First-principles data

1. MnPdSeS3 (space group Cm), uniaxial strain ε = +1.6% along [010]: PBEsol+DMFT computed bandgap energy 0.0 eV
2. C8H18N4O6 (space group P2_1/c), at p = 2 GPa: LDA computed bandgap energy 3.3 eV
3. rhodium dinitride (RhN2) (space group Pnnm), under uniaxial strain of +1.6% in the [010] direction, other dimensions fixed: GGA-PBEsol computed bandgap energy 0.0 eV
4. Cu3AgPb2S4Se2 (space group P1), cell parameters taken from Cu3AgSn2S4Se2: GGA-PBEsol computed bandgap energy 0.0 eV
5. CdMgSeTe (space group R3m): evGW@r²SCAN computed bandgap energy 2.4 eV
6. NiRuAl3 (space group I4mm): GGA-PBEsol computed bandgap energy 0.0 eV
7. PbTiAs2O8 (space group C2/m): HSE computed bandgap energy 3.9 eV
8. Mg2SbN3 (space group C2/c): HSE computed bandgap energy 2.7 eV
9. Ta4VW (space group C2/m), +2.25% [010]/[001] shear strain: vdW-DF2 computed bandgap energy 0.0 eV
10. Se3Te2 (space group Cc), +3.6% biaxial strain in the (001) plane, other dimensions held: HSE06+D3(BJ) computed bandgap energy 1.5 eV; vs expt.: Te0.4Se0.6 (alloy, P3121): band gap = 1.25 eV (film, transmittance and reflectance)
11. PbHfS3 (space group Pnma): GGA-PBEsol computed bandgap energy 0.9 eV
12. Mn2CP2O2 (space group C2/m): r²SCAN+rVV10 computed bandgap energy 0.0 eV